Calculated properties

Sn4Se3Te, two-dimensional crystal
functional: DFT (PBEsol)
calculated smallest direct gap: 0.565 eV

In3GaP4 (I-42m, no. 121), lattice fixed to that of In3GaAs4
functional: r²SCAN0
calculated smallest direct gap: 1.724 eV
observed: In0.75Ga0.25P (P63mc): band gap 1.6 eV (nanostructure, 10 K, photoluminescence assigned to band-to-band emission)

Sn2Ge5Te7 (R-3m, no. 166), -2% axial strain in the [0001] direction
functional: DFT-LDA
remark: doubtful: the gap is so narrow that the bands may be crossed or inverted
calculated smallest direct gap: 0.149 eV

Cd5HgS3TeSe2 (Cm, no. 8), (001) biaxial strain, ε = -2.4%
functional: DFT (r2SCAN)
calculated smallest direct gap: 0.528 eV

thiourea (CH4N2S) phase VI (Pnma), at 1.5 GPa
functional: HSE06+D3
calculated smallest direct gap: 4.499 eV
hole mass (harmonic mean over directions): 1.807 m_e

PbHfS3 (R3c), -0.8% biaxial strain in the (0001) plane
functional: DFT (PBEsol)
calculated smallest direct gap: 1.242 eV

C28H12F4N4O2S2 (P-1, no. 2), pressure: 2 GPa
functional: HSEsol
calculated smallest direct gap: 0.791 eV

C6H6BFO2 (P21/c, no. 14), biaxially strained by +2% in the (010) plane, cell otherwise fixed
functional: GW (G0W0@PBE)
calculated smallest direct gap: 6.491 eV

HfGeSi2O8 (P3, no. 143), biaxially strained by +1.6% in the (0001) plane, cell otherwise fixed
functional: HSE06@PBE
calculated smallest direct gap: 6.411 eV

perovskite CdTiO3 (Pnma, no. 62), -1.6% axial strain in the [001] direction
functional: evGW0@r²SCAN
calculated smallest direct gap: 3.850 eV
median energy of the optical transitions: 7.145 eV
observed: unstrained CdTiO3 (Pnma): band gap 2.8 eV (powder, diffuse reflectance)

C5H3I2N (Fmm2, no. 42), pressure: 2 GPa
functional: PBEsol0
calculated smallest direct gap: 4.963 eV

Na2AgAsS4 (I-4, no. 82)
functional: hybrid DFT (HSE06)
calculated smallest direct gap: 2.386 eV